DFT results

[r2SCAN+U] MoP2O7 [P-1, no. 2]: largest atomic moment = 1.13 μB, magnetisation = 0.00 T, lead of parallel spins over the best other order = -1 meV per magnetic atom
[GGA-PBEsol] Ga3NiCo4Fe2 [R-3m, no. 166]: largest atomic moment = 2.69 μB, magnetisation = 0.00 T, size of the spin polarisation at Fermi level = 0.0 %, lead of parallel spins over the best other order = -12 meV per magnetic atom
[r²SCAN] WMn3B4 [Pm]: largest atomic moment = 2.54 μB, magnetisation = 1.15 T, size of the spin polarisation at Fermi level = 9 %, lead of parallel spins over the best other order = 75 meV per magnetic atom
[r2SCAN+U] Mn2FeRuO6 [R3] (remark: the magnetic order is undecided): largest atomic moment = 4.08 μB, magnetisation = 0.22 T, lead of parallel spins over the best other order = -14 meV per magnetic atom
[r²SCAN] Mn2LuSi2 [I4/mmm, no. 139]: largest atomic moment = 2.34 μB, magnetisation = 0.00 T, size of the spin polarisation at Fermi level = 0.0 %, lead of parallel spins over the best other order = -32 meV per magnetic atom
[GGA-PBEsol] Zr3Cr2Ga3 [P63/mcm]: largest atomic moment = 1.91 μB, magnetisation = 0.00 T, size of the spin polarisation at Fermi level = 0.0 %, lead of parallel spins over the best other order = -71 meV per magnetic atom
[r2SCAN+U] manganese sesquioxide (Mn2O3) [Pbcn, no. 60]: largest atomic moment = 3.30 μB, magnetisation = 0.00 T, lead of parallel spins over the best other order = -11.2 meV per magnetic atom [observed: Mn2O3 (Pbca): ordered moment 3.1 μB (for Mn, 2 K, neutron powder diffraction)]
[r2SCAN+U] FeMgO2 [C2/c, no. 15]: largest atomic moment = 3.40 μB, magnetisation = 0.00 T, lead of parallel spins over the best other order = -24.6 meV per magnetic atom